{"compound": "WMoS2Se2", "space_group": "P-6m2", "system": "+1% uniaxial strain along [1-100]", "method": "PBE", "electron band mass [m₀]": 0.63}
{"compound": "Te2Zr", "system": "2D slab", "method": "r2SCAN", "work function [eV]": 5.0}
{"compound": "BrCs", "space_group": "Pm-3m, cubic", "system": "lattice fixed to that of CsCl", "method": "GW (G₀W₀@PBE)", "computed electronic band gap [eV]": 6.7, "lab value": "unstrained BrCs (Pm-3m): band gap = 7.3 eV"}
{"compound": "HgO6Zn5", "space_group": "P3m1, trigonal", "method": "PBE", "calculated density [g cm⁻³]": 6.518, "average nearest-neighbour interatomic distance [angstrom]": 2.015, "cell parameter a [angstrom]": 3.320, "lattice constant c [angstrom]": 16.64, "average distance from the Hg site to its 4 nearest neighbors [angstrom]": 2.275}
{"compound": "AlS4V", "space_group": "I-4, tetragonal", "method": "PET-OMat-S (machine-learned potential)", "wavenumber of the lowest-lying optical phonon at the Brillouin zone centre (negative if imaginary) [1/cm]": 80.25}
{"compound": "Co2GaGePt2", "space_group": "P-6m2, hexagonal", "method": "PBEsol", "computed electronic band gap [eV]": 0.0}
{"compound": "C2SiTi", "space_group": "P3m1, trigonal", "system": "ε_biax = +1.5% in the (0001) plane", "method": "PBEsol", "remark": "without LO-TO splitting", "top zone-centre optical mode [1/cm]": 712}
{"compound": "beta-MgPd3", "space_group": "Pm-3m, cubic", "method": "CHGNet 0.3.0 (machine-learned potential)", "longitudinal sound velocity v_l (polycrystalline) [km s⁻¹]": 4.152, "polycrystalline transverse sound velocity [km s⁻¹]": 1.614, "θ_D^el [K]": 217.6}
{"compound": "CrNiSb", "space_group": "P-62m", "system": "+1% biaxial strain in the (0001) plane, other dimensions held", "method": "PBEsol", "net magnetization [μB per atom]": 1.1}
{"compound": "GeSi4Sn", "space_group": "Cm, monoclinic", "system": "+1.6% [100] uniaxial strain", "method": "MACE-MPA-0 (machine-learned potential)", "volume per atom [Å³/atom]": 25}
{"compound": "B2CoNi", "space_group": "P4/mmm, tetragonal", "method": "r2SCAN", "remark": "doubtful: it includes the strain energy of another functional's geometry", "formation energy per atom [eV atom⁻¹]": 0.1}
{"compound": "AsP3Sb4", "space_group": "Amm2, orthorhombic", "system": "lattice fixed to that of In4P3As", "method": "PBE", "average nearest-neighbour interatomic distance [angstrom]": 2.613, "average distance from the Sb site to its 4 nearest neighbors [angstrom]": 2.774}
{"compound": "GaAlAsSb", "space_group": "R3m", "method": "PBE", "c33 [GPa]": 114.5, "c44 [GPa]": 30.12}
{"compound": "Sc3InN4", "space_group": "C2/m", "method": "r2SCAN", "electron band mass [m₀]": 0.47}
{"compound": "alpha-LiGaO2", "space_group": "R-3m", "system": "-1.5% uniaxial strain along [0001], other dimensions held", "method": "PBEsol", "average nearest-neighbour interatomic distance [angstrom]": 2.030, "shortest Ga nearest-neighbour distance [angstrom]": 2.001, "largest Ga–ligand distance in the first coordination shell [angstrom]": 2.001}
{"compound": "AsCd2Cl", "space_group": "P3m1, trigonal", "method": "PET-OMat-S (machine-learned potential)", "volume per atom [Å³/atom]": 31}
{"compound": "Bi3Sb5", "space_group": "R3m", "method": "LAK", "computed electronic band gap [eV]": 0.0}
{"compound": "perovskite CoO3Sr", "system": "ε_biax = -1% in the (001) plane", "method": "PBE", "net magnetization [μB per atom]": 0.5, "lab value": "CoO3Sr (Pm-3m): net moment = 0.5 μB/atom (on a bulk sample)"}
{"compound": "Al2GaInO6", "space_group": "P-6m2, hexagonal", "method": "MACE-MPA-0+D3(BJ) (machine-learned potential)", "volume per atom [Å³/atom]": 11}
{"compound": "GeNi2SiTi2", "space_group": "Pmn2_1, orthorhombic", "method": "r2SCAN", "remark": "doubtful: the average over energy may be far from the value at the Fermi level itself, and can even change the other way", "density of states within about 0.4 eV of the Fermi energy [states/eV per atom]": 0.449}
{"compound": "MoTe4W", "system": "2D slab, +2% in-plane biaxial strain", "method": "MS2", "work function [eV]": 4.7}
{"compound": "Co2Pd", "space_group": "Immm", "method": "SevenNet-0 (machine-learned potential)", "remark": "doubtful: it relaxed to a cell whose proportions differ from the given one's by over 8%", "volume per atom [Å³/atom]": 13}
{"compound": "PPbS3", "system": "2D slab", "method": "PBE", "electron affinity [eV]": 4.1}
{"compound": "Al3As2Sb", "space_group": "P3m1", "system": "+1.5% biaxial strain in the (10-10) plane, other dimensions held", "method": "PBEsol+D3(BJ)", "orientationally averaged effective hole mass (harmonic average) [m₀]": 0.204}
{"compound": "LiS2V", "space_group": "C2/m, monoclinic", "method": "PBEsol", "volume per atom [Å³/atom]": 14, "lab value": "LiS2V (P-3m1): volume = 15.19 Å³/atom (diffraction)"}
{"compound": "AgSn2", "space_group": "Fm-3m, cubic", "method": "PBEsol", "bulk elastic modulus [GPa]": 67}
{"compound": "LiCuHBr", "space_group": "R3m", "method": "r2SCAN", "remark": "doubtful: it includes the strain energy of another functional's geometry", "formation energy per atom [eV atom⁻¹]": -0.6}
{"compound": "tetragonal BaO3Ti", "method": "HSE06", "computed electronic band gap [eV]": 3.3, "lab value": "band gap = 3.2 eV (undoped)"}
{"compound": "MgO2Sn", "space_group": "P4mm, tetragonal", "system": "at a pressure of 8 GPa", "method": "PBE+D3(BJ)", "volume per atom [Å³/atom]": 14}
{"compound": "1T-PtTe2", "method": "PBE+D3(BJ)", "cell parameter a [angstrom]": 4.054, "lattice constant c [angstrom]": 5.073, "calculated density [g cm⁻³]": 10.36, "average nearest-neighbour interatomic distance [angstrom]": 2.705, "shortest Te nearest-neighbour distance [angstrom]": 2.705, "largest Te–ligand distance in the first coordination shell [angstrom]": 2.705, "lab value": "a = 4.025, c = 5.224 Å (trigonal 1T (CdI2 type), single crystal, X-ray diffraction), density = 10.16 g/cm³ (moncheite)"}
{"compound": "CoMn2O7P", "space_group": "Cm, monoclinic", "method": "r2SCAN", "net magnetization [μB per atom]": 0.0}
{"compound": "CNTaW", "space_group": "Pmm2, orthorhombic", "method": "TPSS", "density of states within about 0.2 eV of the Fermi energy [states/eV per atom]": 0.080}